Simulation summary

## Au2CuSn (space group P4/mmm)
r2SCAN+rVV10 results
computed energy band gap: 0.00 eV

## Sn5Ga2Ti4Ge (space group Cm)
vdW-DF-C09 results
computed energy band gap: 0.00 eV

## HfZrTi2O8 (space group Pm)
DFT (r2SCAN) results
computed energy band gap: 3.55 eV

## cubic perovskite SnSrO3, under biaxial strain of +1.5% in the (111) plane
DFT (PBEsol) results
remark: doubtful: two programs disagree under PBEsol
computed energy band gap: 1.15 eV
experimental value: unstrained SnSrO3 (orthorhombic, Pnma): optical gap 3.88 eV (powder, UV-Vis reflectance)

## C11H17NSe3 (space group P1)
r2SCAN+D4 results
remark: doubtful: the cell isn't fully relaxed
computed energy band gap: 2.79 eV

## Pt (space group Im-3m)
WC+SOC results
computed energy band gap: 0.00 eV
experimental value: Pt (Fm-3m): band gap 0 eV (a metal, no gap)

## Au3Ag2MgLi (space group C2)
HSE12s results
computed energy band gap: 0.00 eV

## baddeleyite (ZrO2), uniaxial strain ∥ [001]: -1.5%
DFT (r2SCAN) results
computed energy band gap: 4.18 eV
experimental value: unstrained ZrO2 (P21/c): band gap 5.5 eV